First-principles data

Q: What does r2SCAN give for substitutional Se on the Al site (Se_Al) in gahnite (ZnAl₂O₄) (1 in 16)?
A: The lattice constant a is 8.136 Å, the doped-site bond distance d_avg, averaged over the 6 nearest neighbours is 2.164 Å and the relative change in mean atomic volume is 2.095 %.

Q: What does GW (G0W0 from r2SCAN) give for CdCl2-type CoCl₂?
A: The theoretical band gap is 4.1 eV.
Measurements on it find an optical gap of 3.35 eV (single crystal, charge-transfer absorption edge).

Task: estimate the r2SCAN result for Mg2CdHgSeTe3 in Pm.
Answer: average volume per atom 33 A^3/atom

Task: estimate the r2SCAN result for the (100) surface of MgPd5Zn2 in I4/mmm (4.1 Å film).
Answer: mean distance to the closest neighbouring atom 2.578 Å, slab thickness between the outermost nuclei 2.431 Å and closest atom–atom distance 2.535 Å

Task: estimate the TASK result for substitutional F on the O site (F_O) (site 2 of 4) in SiO₂ in Pmma, orthorhombic (1 in 24) (remark: doubtful: the cell's symmetry or starting geometry may have kept it from a lower structure).
Answer: theoretical largest gap near E_F 3.518 eV and theoretical HOMO-LUMO gap 3.054 eV
In experiments on undoped SiO2 (phase not stated), the band gap is 9.0 eV (indirect).

Q: What does PBEsol give for the ZnAlPS (112̄0) surface in R3m, rhombohedral (13.4 Å film)?
A: The surface formation energy is 0.8 J m-2.

Task: estimate the PBEsol result for the Zr₂Sb (100) surface in I4/mmm, tetragonal (6.1 Å film).
Answer: vacuum work function 3.7 eV

Task: estimate the r2SCAN result for the MgCu₂In₂S₅ (010) surface in Cm, monoclinic (7.9 Å film).
Answer: theoretical E_g (direct) 0.968 eV

Task: estimate the rVV10 result for Ge₂SbSe₃ in P1̄, triclinic.
Answer: lattice constant a 3.804 Å, unit-cell edge length b 8.220 Å and unit-cell edge length c 10.51 Å

Q: What does GAM give for Se substituting for S (site 1 of 3) in Ag3AsS4 in Pmn21 (1 in 16) (remark: doubtful: it includes the strain energy of another functional's geometry)?
A: The substitution energy is 0.2 eV.

Q: What does LDA give for substitutional Ti on the Co site (Ti_Co) in cubic Laves phase TaCo₂ (25% Ti)?
A: The average DOS within approximately ±0.4 eV of the Fermi level is 1.178 states/eV per atom, the net magnetic moment of the simulation cell (spin only) is 0.000 Bohr magnetons and the largest on-site spin moment is 0.000 Bohr magnetons.

Task: estimate the PBEsol result for Ca₂Zn₂SO₃ in Pmm2, orthorhombic (remark: doubtful: the cell and its end members may not have kept one structure).
Answer: ΔE_mix vs. Pmmn CaZnO₂ and Pmmn CaZnS₂ 161.3 meV/atom

Task: estimate the EAM (force field) result for Fe₂PtNi in I4/mmm, tetragonal.
Answer: isotropic shear modulus μ (Hill approximation) 45.22 GPa, Hill-averaged Young's modulus 124.8 GPa, elastic constant C11 187.1 GPa, elastic constant C12 164.1 GPa, elastic constant C13 162.5 GPa and elastic constant C33 213.7 GPa

Q: What does LDA give for a neutral Cu interstitial defect (Cuᵢ) in Ca₂Pb in Pnma, orthorhombic (24-atom cell, Pb-rich) (remark: doubtful: it includes the strain energy of another functional's geometry)?
A: The ΔE_f is 1.2 eV.

Task: estimate the EAM (force field) result for ZrPd₅Ag₂ in I4/mmm, tetragonal.
Answer: lowest zone-centre optic mode frequency (negative when imaginary) 81.86 cm-1

Q: What does WC give for Ti₅SbP₂ in I4/mcm, tetragonal?
A: The average DOS within approximately ±0.4 eV of the Fermi level is 0.683 states/eV per atom.

Task: estimate the r2SCAN result for a neutral Zr-on-Fe antisite in Fe2ZrO5 in Cmcm (48-atom cell, from the pure elements) (remark: doubtful).
Answer: ΔE_f -5.6 eV

Task: estimate the optPBE-vdW result for the Zr₂NiP₂ (101̄0) surface in P6₃/mmc, hexagonal (13.0 Å film).
Answer: vacuum work function 4.0 eV

Q: What does PET-MAD-S 1.6 (machine-learned potential) give for substitutional Sn on the Ga site (Sn_Ga) in Y₅Ir₂Ga in Fmmm, orthorhombic (1 in 4)?
A: The substitution energy is -0.6 eV.

Q: What does PBEsol give for Li₃PS₂O₂ in Fmm2, orthorhombic?
A: The average distance from S to the nearest atom is 2.042 Å.

Q: What does rev-vdW-DF2 give for Se substituting for S (site 5 of 6) in ZrNbSnS6 in P3m1 (1 in 24)?
A: The substitution energy is 0.4 eV.

Q: What does HSE06 give for the CoCuSn₂ (112̄0) surface in P6̄m2, hexagonal (6.0 Å film)?
A: The net magnetic moment μ is 0.4 μ_B/atom.

Task: estimate the r2SCAN result for the (110) surface of TiNi2Al in Fm-3m (8.2 Å film).
Answer: mean distance to the closest neighbouring atom 2.454 Å, slab thickness between the outermost nuclei 6.307 Å and closest atom–atom distance 2.395 Å

Q: What does PBEsol give for the Au₄In₂Sb (112̄0) surface in R3̄m, rhombohedral (5.4 Å film)?
A: The mean distance to the closest neighbouring atom is 2.706 Å, the slab thickness between the outermost nuclei is 4.979 Å and the closest atom–atom distance is 2.625 Å.